1. tetragonal Fe₂Ge₂Yb (I4/mmm): r2SCAN wavelength of the dip in R(λ) 440 nm, reflectivity at the bottom of the spectral dip 37 %
2. hexagonal O₁₃Si₃SrY₄ (P6₃): r2SCAN CBM effective mass 3.00 m₀
3. hexagonal Mg₂Pt₃Sr (P6/mmm): r2SCAN real permittivity ε′ at 633 nm -9.3, imaginary part of the relative permittivity at 633 nm 16
4. rhombohedral barium zirconium borate (R-3): r2SCAN average volume per atom 13.2 Å³ per atom [experimental value: BaZr(BO3)2 (R3c): volume = 13.07 Å³/atom (diffraction)]